Computed values

SbGa3P4 (space group I-42m); DFT (PBEsol); min. optical phonon freq. at Γ (imag. as negative) 42.53 cm^-1
antifluorite K2Te, under 1.5 GPa pressure; PBEsol on HSE06 bands with spin–orbit coupling; spherically averaged electron mobility μn (300 K) 83.36 cm²/Vs
PdK2Br4 (space group P4/mmm); DFT (PBEsol); min. optical phonon freq. at Γ (imag. as negative) 47.66 cm^-1
VTaHfC2 (space group R3m); SevenNet-0 (machine-learned potential); second-order elastic constant C44 62.15 GPa; Poisson's ratio (Voigt–Reuss–Hill average) 0.368; longitudinal sound velocity vl (polycrystalline) 5.408 km s⁻¹; vt (polycrystal) 2.474 km s⁻¹; Debye temperature derived from elastic moduli 354.8 K
AlN, +2% (0001) biaxial strain; DFT (PBEsol); compression modulus 178 GPa [experimental value: unstrained AlN (wurtzite, P63mc): bulk modulus = 210 GPa (derived from measured elastic constants)]
Al3Co (space group P4/mmm); DFT (PBE); min. optical phonon freq. at Γ (imag. as negative) 92.96 cm^-1
NbTiC2 (space group P4/mmm), 1/1 SL; DFT (r2SCAN); (ρλ)_c 9.625 10⁻¹⁶ Ω m²
AlScYN3 (space group P3m1), -3% (0001) biaxial strain; DFT-LDA (remark: doubtful: the gap is so narrow that the bands may be crossed or inverted); calculated E_gap 0.1 eV
Al3InP4 (space group R3m); DFT (PBEsol); vt (polycrystal) 3.679 km s⁻¹; Debye temperature derived from elastic moduli 438.1 K
Bi2Mg2Ca (space group P-3m1); DFT (PBE); calculated E_gap 0.4 eV
Ca2AsCl (space group R-3m); DFT (PBEsol); Debye temperature derived from elastic moduli 291.3 K
γ-MoC (space group P-6m2), +0.75% uniaxial strain along [11-20]; DFT (PBE); DOS near EF (about ±0.2 eV) 0.216 states/eV per atom; average Fermi velocity 5.568 10⁵ m/s; direction-averaged Drude plasma frequency 4.153 eV; directionally averaged resistivity–mean free path product 16.63 10⁻¹⁶ Ω m²; strain-induced change in total energy 0.986 meV per atom; σ (uniaxial, tension positive) 3.947 GPa
AlGaSb2 (space group P-4m2); DFT (PBE); calculated E_gap 0.4 eV
B2 TlMg; DFT (PBEsol); DOS near EF (about ±0.4 eV) 0.387 states/eV per atom
AlCu2Ag (space group P-3m1); EAM (force field); atomic volume 15 Å³/atom
AlPtTi2 (space group P3m1); r2SCAN+SOC; formation energy from the elements -0.5 eV/atom
CdHgS2 (space group P-4m2); DFT (PBE); atomic volume 27 Å³/atom
WC-type MoP, under 2 GPa pressure; DFT (PBEsol); a-axis length 3.197 angstrom; length of lattice vector c 3.169 angstrom; density ρ 7.513 g/cc; mean nearest-neighbor separation 2.433 angstrom; shortest Mo–neighbor distance in the first coordination shell 2.433 angstrom; longest Mo bond length in the first coordination shell 2.433 angstrom [experimental value: MoP (P-6m2) at ambient pressure: density = 7.271 g/cm³ (X-ray); MoP (hP2, P-6m2) at ambient pressure: a = 3.23 Å]
GaBPSb (space group P3m1); DFT-LDA; hole effective mass (harmonic mean over directions) 0.240 m0
HgAs2O6 (space group P-31m); DFT-LDA; formation energy from the elements -1.3 eV/atom
zinc-blende BN, +1% (111) biaxial strain; DFT-LDA; atomic volume 6 Å³/atom [experimental value: unstrained BN (F-43m): volume = 5.91 Å³/atom (diffraction)]
defect chalcopyrite CdGa2S4 (space group I-4), at 1.5 GPa; DFT (PBEsol) (remark: without LO-TO splitting); ω_max(Γ) 372 cm^-1 [experimental value: CdGa2S4 (I-4) at ambient pressure: highest zone-centre phonon = 363 cm⁻¹ (single crystal, room-temperature Raman)]
cubic SrCl2; DFT (PBE); hole effective mass (harmonic mean over directions) 1.117 m0
BiAgCs2Br6 double perovskite; DFT (r2SCAN); compression modulus 25 GPa [experimental value: bulk modulus = 27.3 GPa]